{"compound": "CuVO3", "space_group": "Fmmm", "method": "r²SCAN+rVV10", "calculated VBM–CBM gap [eV]": 1.17}
{"compound": "Rb2LiYF6", "space_group": "Fm-3m", "method": "HSE06", "calculated VBM–CBM gap [eV]": 9.35}
{"compound": "ZrOsAs", "space_group": "P-62m", "method": "r2SCAN", "calculated VBM–CBM gap [eV]": 0.00, "measured": "band gap 0 eV (C22 (Fe2P type), a metal, no gap)"}
{"compound": "Li2Sn5", "space_group": "P4/mbm", "method": "r²SCAN+rVV10", "calculated VBM–CBM gap [eV]": 0.00}
{"compound": "PbBi2Te2", "space_group": "P-3m1", "method": "r²SCAN+rVV10", "calculated VBM–CBM gap [eV]": 0.00}
{"compound": "ottemannite (Sn2S3)", "system": "start: r²SCAN", "method": "GW (G0W0 from r²SCAN)", "calculated VBM–CBM gap [eV]": 1.74, "measured": "band gap 1.1 eV (single crystal, XPS and inverse photoemission)"}
{"compound": "CdBr2·H2O", "space_group": "Pnma", "method": "HSE06", "calculated VBM–CBM gap [eV]": 4.01}
{"compound": "CaMgNiH4", "space_group": "P2_13", "method": "HSE06", "calculated VBM–CBM gap [eV]": 2.87}
{"compound": "TbBS3", "space_group": "Pna2_1", "method": "HSE06", "remark": "4f levels left out", "calculated VBM–CBM gap [eV]": 3.30}
{"compound": "BaLaOs2N4", "space_group": "P4/mmm", "method": "PBEsol", "calculated VBM–CBM gap [eV]": 0.00}
{"compound": "ordered Rb0.75K0.25I", "space_group": "Pm-3m", "method": "G0W0 with spin-orbit coupling", "calculated VBM–CBM gap [eV]": 6.17}
{"compound": "MgZr2I4Cl2", "space_group": "P-3m1", "method": "r²SCAN+rVV10", "calculated VBM–CBM gap [eV]": 0.70}
{"compound": "Sn2P2Se6", "space_group": "R-3", "method": "DD-RSH-CAM with spin-orbit coupling", "calculated VBM–CBM gap [eV]": 1.52, "measured": "Sn2P2Se6 (Pc): band gap 2.0 eV (77 K)"}
{"compound": "BaSrCaMoO6", "space_group": "F-43m", "method": "HSE06", "calculated VBM–CBM gap [eV]": 3.52}
{"compound": "Li2ZnSiO4", "space_group": "Pc", "method": "HSE06", "calculated VBM–CBM gap [eV]": 5.98}
{"compound": "ordered Cs0.5Rb0.5N3", "space_group": "R-3m", "method": "HSE06", "calculated VBM–CBM gap [eV]": 5.03}
{"compound": "ScInBr6", "space_group": "R3", "method": "DD-RSH-CAM with spin-orbit coupling", "calculated VBM–CBM gap [eV]": 4.94}
{"compound": "Sr2SnB6S12", "space_group": "Cc", "method": "HSE06", "calculated VBM–CBM gap [eV]": 2.71}
{"compound": "NaPt3O4", "space_group": "Pm-3n", "method": "r2SCAN", "calculated VBM–CBM gap [eV]": 0.00}
{"compound": "ordered Cs0.5K0.5CuO", "space_group": "Amm2", "method": "r²SCAN+rVV10", "calculated VBM–CBM gap [eV]": 1.18}
{"compound": "LaBeSi3", "space_group": "I4mm", "method": "r2SCAN", "calculated VBM–CBM gap [eV]": 0.00}
{"compound": "RbBS2", "space_group": "R3m", "method": "HSE06", "calculated VBM–CBM gap [eV]": 3.84}
{"compound": "Cs2CaGeBr6", "space_group": "P6_3mc", "method": "r²SCAN+rVV10", "calculated VBM–CBM gap [eV]": 3.45}
{"compound": "PbI2", "space_group": "C2/m", "method": "HSE06", "calculated VBM–CBM gap [eV]": 2.73, "measured": "PbI2 (hexagonal, P-3m1): band gap 2.3 eV (300 K, direct)"}
{"compound": "ZnInGaTe4", "space_group": "I-4", "system": "start: r²SCAN", "method": "GW (G0W0 from r²SCAN)", "calculated VBM–CBM gap [eV]": 1.67}
{"compound": "ZrSeS", "space_group": "P3m1", "method": "HSE06", "calculated VBM–CBM gap [eV]": 1.40, "measured": "ZrSeS (P-3m1): band gap 1.46 eV (single crystal, n-type, approximate)"}
{"compound": "Ga2UO6", "space_group": "P-31m", "method": "DD-r²SCANH with spin-orbit coupling", "calculated VBM–CBM gap [eV]": 3.25}
{"compound": "Mg2WTe2Cl4", "space_group": "P3m1", "method": "r²SCAN+rVV10", "calculated VBM–CBM gap [eV]": 1.05}
{"compound": "ordered CsBr0.75Cl2.25", "space_group": "Pm", "method": "an optimally tuned hybrid with spin-orbit coupling", "calculated VBM–CBM gap [eV]": 5.39}
{"compound": "Na3YBi2", "space_group": "P-3m1", "method": "HSE06", "calculated VBM–CBM gap [eV]": 0.54}
{"compound": "Sr19V12O49", "space_group": "P3", "method": "HSE06", "calculated VBM–CBM gap [eV]": 2.90}
{"compound": "AgZnF3", "space_group": "Pm-3m", "method": "HSE06", "calculated VBM–CBM gap [eV]": 3.87}